{"formula": "TiMo", "sg": "Cmm2", "xc": "DFT (LDA)", "density of states within about 0.2 eV of the Fermi energy [states/eV per atom]": 1.329}
{"formula": "W2NbSi6", "sg": "Fmmm", "xc": "DFT-r2SCAN", "theoretical density [g/cm³]": 8.421, "mean NN distance [Å]": 2.620, "lattice parameter along the a axis [Å]": 4.569, "lattice constant b [Å]": 7.920, "unit-cell parameter c [Å]": 13.71, "average nearest-neighbor distance at the 10-coordinate Nb site [Å]": 2.642}
{"formula": "SnGe8C3", "sg": "Pmm2", "xc": "r2SCAN+SOC", "density of states within about 0.4 eV of the Fermi energy [states/eV per atom]": 0.164}
{"formula": "Ti6In2P", "sg": "P-62m", "xc": "DFT-PBEsol", "room-temperature resistivity [uOhm cm]": 40.0}
{"formula": "metacinnabar (mercury sulfide)", "case": "biaxially strained by +3% in the (001) plane", "xc": "LDA+SOC", "atomic volume [Å³/atom]": 24.5, "measured": "unstrained HgS (F-43m): volume = 25.05 Å³/atom (diffraction)"}
{"formula": "KNa2AuSe2", "sg": "Pnnm", "xc": "DFT-HSE06", "lowest optical phonon frequency at Γ (imaginary shown as negative) [1/cm]": 33.83}
{"formula": "barium cyanamide", "sg": "C2/m", "xc": "DD-RSH-CAM", "calculated Eg [eV]": 5.39}
{"formula": "VRh", "sg": "Cmcm", "xc": "r2SCAN+SOC", "density of states within about 0.4 eV of the Fermi energy [states/eV per atom]": 0.875}
{"formula": "AuO2F6", "sg": "P-1", "case": "under an applied pressure of 1 GPa", "xc": "r2SCAN+D3(BJ)", "longest O–X distance (X = first-shell neighbor) [Å]": 1.135, "dilatation ΔV/V [%]": -4.515}
{"formula": "Zn5S3Te2", "sg": "I-4m2", "xc": "DFT-PBEsol", "elastic stiffness coefficient c33 [GPa]": 84.53, "elastic stiffness coefficient c44 [GPa]": 37.77, "Poisson's ratio (Hill)": 0.307, "polycrystalline longitudinal elastic wave velocity vl [km/s]": 4.542, "polycrystalline shear wave velocity [km/s]": 2.398, "Debye temperature from elastic wave velocities [K]": 283.0}
{"formula": "Sr2CaSb2", "sg": "Cmc2_1", "xc": "r2SCAN+rVV10", "remark": "doubtful: it includes the strain energy of another functional's geometry", "formation energy from the elements [eV per atom]": -1.21}
{"formula": "CuPN2", "sg": "I-42d", "xc": "DFT-r2SCAN", "atomic volume [Å³/atom]": 9.5}
{"formula": "diplatinum silicide", "sg": "I4/mmm", "xc": "DFT-r2SCAN", "atomic volume [Å³/atom]": 15.4, "measured": "volume = 15.49 Å³/atom (diffraction)"}
{"formula": "CsRbCu2BrCl3", "sg": "Cm", "xc": "PBEsol+D3(BJ)", "atomic volume [Å³/atom]": 25.3}
{"formula": "SnPbSi2", "sg": "R3m", "xc": "DFT-HSE06", "calculated Eg [eV]": 0.00}
{"formula": "manganese hexafluorotitanate", "sg": "Fm-3m", "xc": "WC", "highest spin moment of any atom [μ_B]": 4.426}